Calculated properties

[PET-OMAD-S (machine-learned potential)] PbSiGe2 (P3m1), +2% biaxial strain in the (0001) plane: mean atomic volume = 26.8 Å³/atom
[LAK] rock-salt GaN: mean atomic volume = 9.6 Å³/atom [observed: GaN (P63mc): volume = 11.52 Å³/atom (diffraction)]
[r2SCAN meta-GGA] Ba2MnVO6 (Pmm2): mean atomic volume = 12.8 Å³/atom
[DFT (PBEsol)] MgHgZn2O4 (P3m1): mean atomic volume = 12.9 Å³/atom
[DFT-LDA] K2TaBiO6 (P4/mmm): mean atomic volume = 13.4 Å³/atom
[r2SCAN meta-GGA] HfZrTi2Si8 (Amm2): mean atomic volume = 15.3 Å³/atom
[DFT (PBE)] Sn3N4 (I-43d): mean atomic volume = 15.3 Å³/atom
[DFT (PBE)] WMoAsP (Pmm2), +3% uniaxial strain along [010]: mean atomic volume = 15.6 Å³/atom